r2SCAN+rVV10 predicts that elpasolite YLiCs2Cl6 [Fm-3m] has a V/N of 28.0 A^3/atom. As measured, it has a volume of 28.82 Å³/atom (diffraction). DFT-r2SCAN gives PdCoLiF6 [Cmmm] a crystallographic density Dx of 4.57 g/cc, a signed distance to the hull of all other phases (positive above) of 22 meV per atom and a crystal binding energy relative to isolated atoms of 3.89 eV/atom. DFT-r2SCAN predicts that PbPtBaF [P4/nmm] has a crystallographic density Dx of 9.64 g/cc, a crystal binding energy relative to isolated atoms of 4.76 eV/atom and an electronic density of states at the Fermi level N(EF) of 0.262 per eV per atom. r2SCAN+rVV10 gives Pb3SiO5 [P1] an enthalpy of formation of -1.90 eV/atom. DFT-HSE06 predicts that HfLu2O5 [Cmcm] has a computed band gap Eg of 5.74 eV. DFT-r2SCAN predicts that Re3UB2 [P6/mmm] has an enthalpy of formation of -0.22 eV/atom. DFT-r2SCAN predicts that Mn3BiSb2 [Cmcm] has a maximum on-site magnetic moment of 3.98 Bohr magnetons, a magnetisation μ0M of 0.98 T, a magnitude of the spin polarization at the Fermi level of 8 % and a min(E_non-FM) − EFM of 82 meV per magnetic atom. DFT-r2SCAN gives MgMn2Rh3O8 [R-3m] an enthalpy of formation of -1.57 eV/atom. DFT-r2SCAN gives KOsO3 [R-3m] a computed band gap Eg of 0.71 eV. r2SCAN+rVV10 gives PbZnBa2 [Fm-3m] a crystallographic density Dx of 6.25 g/cc, a signed distance to the hull of all other phases (positive above) of 92 meV per atom, a crystal binding energy relative to isolated atoms of 2.82 eV/atom and an electronic density of states at the Fermi level N(EF) of 0.08 per eV per atom. r2SCAN+rVV10 predicts that ordered RaTe0.8Se0.2 [I4/m] has a crystallographic density Dx of 6.29 g/cc, a signed distance to the hull of all other phases (positive above) of 12 meV per atom and a crystal binding energy relative to isolated atoms of 4.14 eV/atom. DFT-r2SCAN predicts that AlMnY [R-3m] (remark: the magnetic order is undecided) has a maximum on-site magnetic moment of 3.88 Bohr magnetons, a magnetisation μ0M of 0.00 T, a magnitude of the spin polarization at the Fermi level of 0.0 % and a min(E_non-FM) − EFM of -151.4 meV per magnetic atom. DFT-r2SCAN predicts that Pb2In4AuAg2 [I4/mmm] has a net magnetization of 0.00 μB per atom. rev-vdW-DF2 predicts that Bi2Pb2O4S [P2/m] has a computed smallest direct band-gap energy Eg,dir of 0.83 eV. DFT-r2SCAN predicts that PtBa2 [P-3m1] has a bulk elastic modulus of 15 GPa. r2SCAN+U gives ZnCoPO5H [P-1] an enthalpy of formation of -1.92 eV/atom. r2SCAN+rVV10 predicts that Cs2PoCl6 [P-3m1] has a computed band gap Eg of 3.45 eV. DFT-r2SCAN predicts that Ta8Li8OS15 [P3m1] has an enthalpy of formation of -1.49 eV/atom. PBEsol+DMFT at 600 K, paramagnetic predicts that NaCrSi2O6 [C2/c] (double counting: following, kelvin: 600) has a largest long-lived local moment of the paramagnet along a single axis from dynamical mean-field theory of 2.9 Bohr magnetons and a largest equal-time local moment along one axis in DMFT of 3.07 Bohr magnetons. DFT-r2SCAN predicts that SrSiO3 [Pna21] has a V/N of 14.2 A^3/atom. Experimentally, SrSiO3 (C2/c) has a volume of 14.87 Å³/atom (293 K, diffraction). DFT-r2SCAN predicts that MnZnGe [P4/nmm] (remark: the magnetic order is undecided) has a net magnetization of 0.00 μB per atom. G0W0 with the Wannier-Mott model (from r2SCAN) gives NbLa2SiN5 [Ima2] (remark: estimated for the indirect exciton, with the direct one at 1.93 eV, and with the binding by the Wannier-Mott model) a computed optical gap E_opt from G_0W_0 plus the Bethe-Salpeter equation of 1.82 eV. DFT-r2SCAN predicts that U2N3 [P-3m1] has a crystallographic density Dx of 12.54 g/cc, a signed distance to the hull of all other phases (positive above) of 27 meV per atom, a crystal binding energy relative to isolated atoms of 6.70 eV/atom and an electronic density of states at the Fermi level N(EF) of 0.35 per eV per atom. In the lab, it shows a density of 12.24 g/cm³ (β, hexagonal, theoretical density). the RPA on formation and cohesion (on PBEsol's orbitals) gives Ti5Si3 [P63/mcm] (remark: from hcp Ti) a RPA energy of formation ΔEf of -0.75 eV/atom. In the lab, it shows a formation enthalpy of -0.748 eV/atom (298 K). r2SCAN+U gives Cs5Co2O6(O2) [C2/m] a maximum on-site magnetic moment of 2.83 Bohr magnetons and a magnetisation μ0M of 0.00 T. DFT-r2SCAN gives RuLuO4 [Cm] a maximum on-site magnetic moment of 1.28 Bohr magnetons, a magnetisation μ0M of 0.00 T and a min(E_non-FM) − EFM of -222 meV per magnetic atom. DFT-HSE06 gives Be2MgH6 [C222] a computed smallest direct band-gap energy Eg,dir of 5.88 eV and a crystallographic density Dx of 0.90 g/cc. DFT-PBE predicts that Ir2Mn6N [P4/mmm] has a V/N of 11.9 A^3/atom. DFT-HSE06 gives La3ThO5N [Pm] a net magnetization of 0.00 μB per atom. DFT-r2SCAN predicts that HfLi2N2 [P-3m1] has a crystallographic density Dx of 7.41 g/cc and a crystal binding energy relative to isolated atoms of 5.18 eV/atom. DFT-r2SCAN predicts that YbMgSi [Pnma] has a crystallographic density Dx of 5.73 g/cc, a signed distance to the hull of all other phases (positive above) of 13 meV per atom, a crystal binding energy relative to isolated atoms of 3.33 eV/atom and an electronic density of states at the Fermi level N(EF) of 0.74 per eV per atom. r2SCAN+rVV10 predicts that Be2BaN2 [I4/mcm] has a bulk elastic modulus of 107 GPa.